{"compound": "Ba5Bi2O2", "space_group": "P4/mmm", "system": "neutral Bi vacancy (8-fold site), 36-atom cell, from the pure elements", "method": "HSE06", "remark": "doubtful: it includes the strain energy of another functional's geometry", "ΔE_f [eV]": 3.6}
{"compound": "Nb3Ni5Sb5", "space_group": "C2", "method": "HSE06", "calculated largest gap near E_F [eV]": 0.707, "calculated energy of the lowest unoccupied state relative to the highest occupied state [eV]": 0.707}
{"compound": "Bi2Ge2O7 (110)", "space_group": "C2/m", "system": "11.3 Å slab", "method": "HSE12", "electron affinity (EA) [eV]": 3.3}
{"compound": "NbTa11", "space_group": "C2/m", "system": "neutral Va_Ta (site 3 of 5), Ta-rich limit, 36-atom supercell", "method": "mBEEF", "remark": "doubtful: it includes the strain energy of another functional's geometry", "ΔE_f [eV]": 3.5}
{"compound": "ZnRhZrMg", "space_group": "F-43m", "system": "Sn_Mg, 1 out of 8", "method": "PET-OMat-S (machine-learned potential)", "substitutional energy [eV]": -0.3}
{"compound": "ZrLu2O5", "space_group": "Cmcm", "method": "GGA-PBEsol", "formation enthalpy [eV atom⁻¹]": -3.6}
{"compound": "LaRuCo2", "space_group": "R3m", "system": "(11-20) surface, 4.1 Å film", "method": "AM05", "density of electronic states g(E) within roughly 0.2 eV on either side of the Fermi level [states/eV per atom]": 1.666, "spin polarization P close to the Fermi level [%]": -48.46, "maximum spin magnetic moment on a single atom [μB]": 1.821}
{"compound": "Cd2Hg (001)", "space_group": "I4/mmm", "system": "8.7 Å slab", "method": "LDA", "remark": "doubtful: it includes the strain energy of another functional's geometry", "γ_surf [J m-2]": 0.8}
{"compound": "Cu2Ag (11-20)", "space_group": "P-3m1", "system": "4.0 Å slab", "method": "GGA-PBEsol", "remark": "doubtful: the k-mesh, or the interpolation on it, may be too coarse", "density of electronic states g(E) within roughly 0.2 eV on either side of the Fermi level [states/eV per atom]": 0.306}
{"compound": "Sc2SbSe", "space_group": "Pnma", "method": "LDA", "remark": "doubtful: it includes the strain energy of another functional's geometry", "formation enthalpy [eV atom⁻¹]": -1.4}
{"compound": "ordered Sn0.25Si0.75", "space_group": "P-4m2", "system": "neutral Va_Si (site 3 of 5), supercell of 24 atoms", "method": "HSE06", "calculated energy of the lowest unoccupied state relative to the highest occupied state [eV]": 0.000, "maximum spin magnetic moment on a single atom [μB]": 0.000}
{"compound": "Rb2KCoH6", "space_group": "Fm-3m", "system": "neutral H vacancy, 40-atom cell", "method": "LDA", "net spin magnetization integrated over the cell [μB]": 1, "maximum spin magnetic moment on a single atom [μB]": 0.656}
{"compound": "IrRuO4 (110)", "space_group": "I41md", "system": "4.5 Å slab", "method": "LDA", "density of electronic states g(E) within roughly 0.2 eV on either side of the Fermi level [states/eV per atom]": 0.870}
{"compound": "Au3Ag", "space_group": "Cmmm", "system": "Li substituting for Ag, 1 in 8", "method": "r²SCAN", "substitutional energy [eV]": -1.0}
{"compound": "Os2Ba6N6O", "space_group": "R-3", "method": "EV93", "density of electronic states g(E) within roughly 0.4 eV on either side of the Fermi level [states/eV per atom]": 0.366, "spin polarization P close to the Fermi level [%]": 52.43, "maximum spin magnetic moment on a single atom [μB]": 0.680}
{"compound": "SrSnO3", "space_group": "Imma", "method": "PBE0", "calculated largest gap near E_F [eV]": 4.272, "calculated energy of the lowest unoccupied state relative to the highest occupied state [eV]": 4.272, "measured": "SrSnO3 (Pnma): band gap 4.1 eV"}
{"compound": "Mo10Si5P", "space_group": "C2", "system": "neutral Mo vacancy (15-fold site), 32-atom cell, from the pure elements", "method": "r2SCAN+D3(BJ)-ATM", "ΔE_f [eV]": 1.7}
{"compound": "AlFeSi", "space_group": "I4mm", "system": "neutral Fe_Si, 27-atom cell, chemical potentials of the pure elements", "method": "PET-OMat-S (machine-learned potential)", "ΔE_f [eV]": 0.0}
{"compound": "Al5Cu5Ag2", "space_group": "P3m1", "system": "neutral Va_Ag (next to 9 Ag and 3 Al), supercell of 48 atoms", "method": "HSE06", "density of electronic states g(E) within roughly 0.4 eV on either side of the Fermi level [states/eV per atom]": 0.256}
{"compound": "HgI2", "system": "sheet", "method": "r²SCAN", "unit-cell parameter a [Å]": 8.939, "thickness between the outermost atoms [Å]": 6.615}
{"compound": "GaCu4Y5 (110)", "space_group": "P4/mmm", "system": "9.7 Å slab", "method": "GGA-PBEsol", "density of electronic states g(E) within roughly 0.2 eV on either side of the Fermi level [states/eV per atom]": 0.825}
{"compound": "KBiSSe", "space_group": "Cm", "method": "PET-MAD-S 1.6 (machine-learned potential)", "formation enthalpy [eV atom⁻¹]": -0.9}
{"compound": "InAuPd2Sc4", "space_group": "R-3m", "method": "MACE-MPA-0 (machine-learned potential)", "C44 [GPa]": 23.24, "ν (Hill average)": 0.331, "aggregate compressional wave velocity V_P [km/s]": 4.021, "transverse elastic wave velocity in the polycrystal [km/s]": 2.020, "Debye temperature Θ_D from the average sound velocity [K]": 249.1}
{"compound": "NiHf4Ge (100)", "space_group": "I422", "system": "6.5 Å slab", "method": "r²SCAN", "electron work function [eV]": 3.1}